Computed values

[GGA-PBE] Ni5B in I4/mmm: volume per atom = 10.5 A^3/atom
[HSE06@PBE] wurtzite zinc sulphide: computed E_g = 3.47 eV; vs measured: band gap 3.91 eV (2H, 2 K, gap at Gamma)
[GGA-PBEsol] AlMgMo4 in C2/m, (001) plane strained biaxially by +2.4%, remaining dimensions unchanged: DOS within ~0.2 eV of E_F = 0.747 states/eV per atom, E_strain = 18.90 meV per atom, mean in-plane normal stress in the tension-positive convention = 7.917 GPa
[GGA-PBEsol] Co3CuNi in R3m, under uniaxial strain of -0.8% in the [0001] direction: a-axis lattice constant = 2.458 Å, c lattice constant = 30.15 Å, volumetric mass density = 9.443 g/cm³, average distance from each atom to its closest neighbor = 2.421 Å, shortest Cu nearest-neighbour distance = 2.458 Å, longest Cu bond length in the first coordination shell = 2.514 Å
[r2SCAN+D3(BJ)] AlB2N2P in Cm, +1% biaxial strain in the (001) plane: computed min. direct gap = 1.467 eV
[GGA-PBE] dicopper antimonide in P4/nmm, under biaxial strain of -0.75% in the (001) plane: volume per atom = 16.5 A^3/atom; vs measured: unstrained Cu2Sb (P4/nmm): volume 16.28 Å³/atom (diffraction)
[optB88-vdW] BaBrI in F-43m, P = 4 GPa: B_0 = 41 GPa
[GGA-PBE] ordered Sn0.5Si0.5O2 in Pnc2, [001], [010] shear strain component = +1.12%: computed E_g = 2.08 eV